rigid-ion Morse (force field) run on Ge1 O4 Ti1 [I4̄m2], (001) in-plane biaxial strain of -2% finished: volume = 10.7 A^3/atom
PBEsol+D3(BJ) run on In2Ga2S3Se [P3m1] finished: formation energy = -0.58 eV atom⁻¹
HISS run on Ba2 I6 K1 Tl1 [R3] finished: calculated direct band gap = 4.987 eV
HSE06 run on thorium nitride fluoride [R3̄m], (0001) in-plane biaxial strain of +1.5% finished: strain perpendicular to the (0001) plane = -1.265 %
r2SCAN run on Bi1 Cu1 Mg1 [C2/m] (remark: without LO-TO splitting) finished: ω_max(Γ) = 251 cm^-1
PBEsol+D3(BJ) run on Hg1 S2 Zn1 [P3m1] (remark: doubtful: it includes the strain energy of another functional's geometry) finished: formation energy = -0.50 eV atom⁻¹
HISS run on Ba1 Pt1 Sr1 [I4mm], fixed BaSrCu cell finished: calculated energy gap = 0.00 eV
LDA run on RbLiCu2Br4 [I222] finished: electron band mass = 0.49 m₀
PBEsol run on H2 Rb1 Sn1 [C2] finished: calculated direct band gap = 1.926 eV
PBEsol run on TiRu7 [P-6m2] (remark: without LO-TO splitting) finished: ω_max(Γ) = 268 cm^-1
PET-OMat-S (machine-learned potential) run on Au5 Ru1 [Cmmm] (remark: without LO-TO splitting) finished: ω_max(Γ) = 156 cm^-1
r2SCAN+rVV10 run on Hf1 S2 Se2 Zr1 [C2/m] finished: formation energy = -1.72 eV atom⁻¹
r2SCAN run on Au1 Bi2 Ga1 [R3m], under 6 GPa finished: a = 4.097 Å, unit-cell edge length c = 23.57 Å, ρ = 9.957 g/cm3, mean nearest-neighbor separation = 2.654 Å, distance from gold to the closest atom in its first coordination shell = 2.688 Å, distance from gold to the furthest atom in its first coordination sphere = 2.724 Å
PBEsol run on Mg1 S1 Se1 Zn1 [P6₃mc], under 2 GPa finished: lowest q = 0 optical phonon frequency ν_opt (minus sign if imaginary) = 37.26 cm^-1, average lattice thermal conductivity at room temperature = 11.12 W/mK, basal-plane (⊥ c) lattice thermal conductivity at room temperature = 12.94 W/mK, lattice contribution to the c-axis thermal conductivity at room temperature = 7.476 W/mK, κ_l,avg (300 K, no isotope scattering) = 11.55 W/mK
PET-MAD-S 1.6 (machine-learned potential) run on Mg1 O3 Zn2 [I4/mmm], (001) in-plane biaxial strain of -0.8% finished: strain energy per atom = 1.097 meV/atom, direction-averaged in-plane stress σ_ip (positive for tension) = -2.340 GPa
r2SCAN+D3(BJ) run on Rb2ZnO2 [Ibam] finished: calculated direct band gap = 2.724 eV
PET-MAD-S 1.6 (machine-learned potential) run on Cs4 Li4 S1 Te3 [I4mm] finished: volume = 33.0 A^3/atom
PBEsol run on Mg4 S1 Se2 Te1 [P4̄m2] finished: formation energy = -1.15 eV atom⁻¹
PET-OMat-S (machine-learned potential) run on Pb5 Se6 Sr1 [C2/m] (remark: without LO-TO splitting) finished: ω_max(Γ) = 140 cm^-1
MACE-MPA-0+D3(BJ) (machine-learned potential) run on As1 Ga4 In3 P6 [R3m], (0001) in-plane biaxial strain of +3% (remark: without LO-TO splitting) finished: ω_max(Γ) = 355 cm^-1
RS-DDH run on Rb2KTlI4 [P2/m] finished: calculated direct band gap = 5.375 eV
r2SCAN run on Al3 Mo4 Ti1 [I4/mmm] (remark: without LO-TO splitting) finished: ω_max(Γ) = 379 cm^-1
r2SCAN run on ZnCdGe2P3As [P1] finished: calculated energy gap = 1.15 eV
HSE12s run on C2 Ge3 Si5 [R3m], under 4 GPa finished: calculated energy gap = 0.00 eV
AM05 run on tetragonal barium plumbate (remark: doubtful: the gap is so narrow that the bands may be crossed or inverted) finished: calculated energy gap = 0.07 eV
r2SCAN run on Cs1 F6 Fe1 [R3̄m], fixed FrFeF₆ cell finished: lowest q = 0 optical phonon frequency ν_opt (minus sign if imaginary) = -27.29 cm^-1
PBEsol run on Cd2Ga2O5 [R3m] (remark: without LO-TO splitting) finished: ω_max(Γ) = 575 cm^-1
PET-MAD-S 1.6 (machine-learned potential) run on niobium arsenide [P4/nmm], fixed HfAs cell (remark: without LO-TO splitting) finished: ω_max(Γ) = 230 cm^-1; vs expt.: unstrained NbAs (non-centrosymmetric body-centred tetragonal (NbAs type), I41md): highest zone-centre phonon 268.2 cm⁻¹ (single crystal, 300 K, polarized micro-Raman)
r2SCAN run on Rb2TeF4Br2 [I4/mmm] (remark: doubtful) finished: electron band mass = 0.60 m₀
HSE06 run on Cd1 Mg2 O4 Zn1 [P4̄m2] finished: calculated direct band gap = 2.920 eV
GW (G0W0 from PBEsol) run on Cd3 Se4 Zn1 [P4̄m2] finished: calculated direct band gap = 1.308 eV
OFR2 run on strontium disilicide [P3̄m1] finished: mean density of states in a window of roughly ±0.2 eV centred on E_F = 0.190 states/eV per atom, ⟨v_F⟩ = 6.233 10⁵ m/s, total energy with respect to the I41/amd structure = 1.18 meV/atom